DFT results

hexagonal WB4 [P63/mmc, #194] by r2SCAN+D4 => volume 8 Å³ per atom
rutile MgF2, r2SCAN-optimized structure by DD-RSH-CAM => calculated least direct gap 14.24 eV; vs observed: band gap 12.2 eV
trigonal Ba3Bi2TeO9 [P-3c1, #165] by r2SCAN, corrected for spin-orbit coupling => formation energy -2.0 eV per atom
orthorhombic BaMnF4 [Cmc21, #36] by HSEsol => calculated least direct gap 5.09 eV
TiFe [Pm-3m] by revTPSS => volume 12 Å³ per atom; vs observed: volume 13.18 Å³/atom (diffraction)
orthorhombic K3SbS4 by r2SCAN+D3 (remark: the highest of several in any direction) => LO phonon at Γ 390 cm⁻¹
ZnSeO3 [Pbca] by revTPSS => calculated band gap 4.2 eV
tetragonal CdSiP2 [I-42d, #122] by rVV10 => lattice constant a 5.742 Å, lattice constant c 10.626 Å; vs observed: a = 5.678, c = 10.423 Å (tetragonal)
tetragonal LaOBr [P4/nmm, #129] by r2SCAN0 => lattice constant a 4.130 Å, lattice constant c 7.630 Å; vs observed: a = 4.14, c = 7.36 Å (PbFCl type)
T′-phase Nd2CuO4 by r2SCAN+D4 (remark: without LO-TO splitting) => highest zone-center phonon 518 cm⁻¹; vs observed: highest zone-centre phonon 510 cm⁻¹ (single crystal, 300 K, infrared reflectance)
hcp Ru [P63/mmc] by optB88-vdW => isotropic shear modulus 191 GPa, isotropic Young's modulus 476 GPa, isotropic Poisson's ratio 0.246, elastic constant C11 560 GPa, elastic constant C12 184 GPa, elastic constant C13 174 GPa; vs observed: shear modulus 172.6 GPa, Young's modulus 414 GPa (annealed), Poisson's ratio 0.25 (hcp), C11 563 GPa (hexagonal, single crystal, 298 K), C12 188 GPa, C13 168 GPa (hexagonal, single crystal, 298 K)
rock-salt CeN by BEEF-vdW, with its ensemble's spread => formation energy -1.4 eV per atom; vs observed: formation enthalpy -326 kJ/mol (rock salt)
orthorhombic CsLu7Se11 [Cmce, #64] by HSE06+D3 => lattice constant a 15.702 Å, lattice constant b 13.717 Å, lattice constant c 19.290 Å; vs observed: a = 15.849, b = 13.858, c = 19.509 Å (293 K, diffraction, on the paper's own axes)
orthorhombic Ba2GdInSe5 [Cmc21, #36] by optB88-vdW (remark: in its own antiferromagnetic order) => magnetic moment 0.0 μB per atom
delta′-LiAl3 [Pm-3m, #221] by BLYP => formation energy -0.2 eV per atom
MgFe2O4 [Imma] by r2SCAN+rVV10 (remark: with HSE06's ε∞) => highest phonon at Γ with LO-TO splitting 750 cm⁻¹
B2 HfRh by LDA => longitudinal speed of sound 4.07 km/s, transverse speed of sound 1.21 km/s, Debye temperature 133 K; vs observed: HfRh (phase not stated): Debye temperature 270 K (calorimetric, annealed 3 h at 1600 C)
CaAl4O7 [C2/c] by r2SCAN+rVV10 => lattice constant a 12.818 Å, lattice constant b 8.855 Å, lattice constant c 5.438 Å, cell angle β 106.47 degrees; vs observed: a = 12.894, b = 8.89, c = 5.449 Å (powder, X-ray diffraction, on the paper's own axes)
monoclinic AlVTe2O8 [P21/c, #14] by HSE06+D3 => volume 13 Å³ per atom; vs observed: volume 13.05 Å³/atom (298 K, diffraction)
orthorhombic ScSI [Pmmn, #59] by revTPSS => calculated least direct gap 1.94 eV
trigonal Cr2N [P-31m, #162] by revTPSS => formation energy -0.4 eV per atom; vs observed: formation enthalpy -105.34 kJ/mol (298 K)
CuAl2O4 [Fd-3m] by revTPSS => volume 9 Å³ per atom; vs observed: volume 9.40 Å³/atom (diffraction)
tetragonal ThOSe [P4/nmm, #129] by PBEsol => calculated band gap 0.6 eV; vs observed: band gap 1.65 eV (single crystal, single-crystal optical absorption)
cubic Sr(NO3)2 [Pa-3, #205] by r2SCAN => isotropic shear modulus 13.9 GPa, isotropic Young's modulus 37.1 GPa, isotropic Poisson's ratio 0.331, elastic constant C11 48.0 GPa, elastic constant C12 31.0 GPa, elastic constant C13 31.0 GPa; vs observed: shear modulus 13.8 GPa (298 K, Hill average of single-crystal elastic constants), Young's modulus 30.9 GPa (293 K, Hill average of single-crystal elastic constants), Poisson's ratio 0.302 (298 K, Hill average of single-crystal elastic constants), C11 42.55 GPa (cubic, single crystal, 293 K), C12 29.21 GPa (293 K, ultrasonic)